Calculated properties

HSE06@PBE predicts that the (110) face of TlCsClI (P4mm) (10.5 Å slab) has a calculated smallest direct gap of 3.591 eV. Experimentally, bulk SiO2 (P42/mnm) has an optical gap of 8.75 eV (single crystal, 290 K, optical absorption threshold). HSE06@PBE predicts that the (0001) surface of alpha-quartz SiO2 (P3221) (9.2 Å film) has a calculated smallest direct gap of 5.538 eV. PBE+D3(BJ) gives a nanosheet of YCl3 (C2/m) (2 monolayers) a calculated smallest direct gap of 4.828 eV. HSE predicts that ordered AlP0.5As0.5 (P3m1) has a calculated smallest direct gap of 2.627 eV. HSE06@PBE gives the (10-10) face of Al6SbP2As3 (P31m) (12.0 Å slab) a calculated smallest direct gap of 2.200 eV. GGA-PBE gives the (11-20) face of GaInPAs (R3m) (8.3 Å slab) a calculated smallest direct gap of 1.203 eV. Measurements on AlN (F-43m) find a smallest direct gap of 5.93 eV (film, spectroscopic ellipsometry). GGA-PBE predicts that AlN (F-43m) has a calculated smallest direct gap of 4.238 eV. PBE+D3(BJ) gives a sheet of HfZrS4 (C2/m) (3 layers) a calculated smallest direct gap of 1.001 eV. Measurements on bulk CdTe (zincblende, F-43m) find a band gap of 1.4 eV. GGA-PBEsol predicts that the (110) face of sphalerite-type CdTe (18.4 Å slab) has a calculated smallest direct gap of 1.092 eV. HSE06@PBE predicts that LuYO3 (P3m1) has a calculated smallest direct gap of 5.960 eV. GGA-PBE gives the (11-20) surface of HgZnS2 (P3m1) (7.9 Å film) a calculated smallest direct gap of 1.607 eV. When ZnO (P63mc) is measured, the band gap is 3.3 eV (298 K). HSE06@PBE predicts that zincite (ZnO) has a calculated smallest direct gap of 2.563 eV. r²SCAN gives AlBP2 (C2/m) (remark: doubtful: the gap is so narrow that the bands may be crossed or inverted) a calculated smallest direct gap of 0.033 eV. GGA-PBEsol gives the (010) face of CsNC (Amm2) (17.2 Å slab) a calculated smallest direct gap of 4.542 eV. revPBE predicts that the (11-20) face of InScYN3 (P3m1) (5.0 Å slab) has a calculated smallest direct gap of 0.485 eV. r²SCAN gives the (100) surface of NbVO5 (Pmn21) (5.6 Å film) a calculated smallest direct gap of 2.493 eV. HSE06@PBE predicts that a nanosheet of PtSnS2Se2 (C2/m) (2 monolayers) has a calculated smallest direct gap of 1.478 eV. In experiments on bulk GaP (F-43m), the smallest direct gap is 2.78 eV (298 K, at zone centre). HSE06@PBE gives the (110) face of zinc-blende GaP (F-43m) (7.8 Å slab) a calculated smallest direct gap of 2.567 eV. HSE gives ordered Si1.5Ge0.5C (Cc) (remark: doubtful: the step to a band edge, which was taken from another method's bands, may not hold here) a calculated smallest direct gap of 0.772 eV. Experiment gives Mg0.5Zn0.5O (alloy, P63mc) a band gap of 4.5 eV (film). HSE06@PBE predicts that the (11-20) face of ordered Mg0.5Zn0.5O (P3m1) (6.5 Å slab) has a calculated smallest direct gap of 4.003 eV. HSE06@PBE predicts that a sheet of W2S3Se (Cm) (2 layers) has a calculated smallest direct gap of 2.151 eV. GGA-PBE predicts that MgHg2STe2 (Imm2) (remark: doubtful: the gap is so narrow that the bands may be crossed or inverted) has a calculated smallest direct gap of 0.070 eV. Measurements on Ga0.2Al0.8Sb (alloy, F-43m) find a band gap of 1.49 eV (300 K, cast ingot, p-type 8.6e17 to 2.8e18 cm-3, optical). DFT-LDA gives ordered Ga0.2Al0.8Sb (Imm2) a calculated smallest direct gap of 0.932 eV. GGA-PBE gives the (100) face of In3P2As (I-4m2) (6.4 Å slab) a calculated smallest direct gap of 1.000 eV. HSE06@PBE predicts that a nanosheet of 1T-HfS2 (P-3m1) (3 monolayers) has a calculated smallest direct gap of 2.935 eV. HSE gives NaAgCo2O4 (C2/m) a calculated smallest direct gap of 3.344 eV. HSE06@PBE predicts that ordered GaSe0.75S0.25 (Cm) has a calculated smallest direct gap of 1.898 eV. HSE predicts that Hg2CdSe3 (P3m1) has a calculated smallest direct gap of 0.319 eV. In the lab, bulk PbS0.5Se0.5 (alloy, Fm-3m) shows a band gap of 0.33 eV (300 K). HSE predicts that the (100) face of ordered PbS0.5Se0.5 (P4/nmm) (8.6 Å slab) has a calculated smallest direct gap of 1.679 eV. HSE06@PBE predicts that Li2SiO3 (Cmc21) has a calculated smallest direct gap of 7.516 eV. Experimentally, GaCuSeTe (I-42d) has a band gap of 1.5 eV (film, optical transmittance and reflectance). GGA-PBE predicts that GaCuSeTe (Cc) (remark: doubtful: the gap is so narrow that the bands may be crossed or inverted) has a calculated smallest direct gap of 0.098 eV. In experiments on bulk HfO2 (monoclinic, P21/c), the smallest direct gap is 5.61 eV (powder, 300 K, diffuse reflectance). GGA-PBE predicts that the (001) face of rutile HfO2 (6.4 Å slab) (remark: doubtful) has a calculated smallest direct gap of 4.147 eV.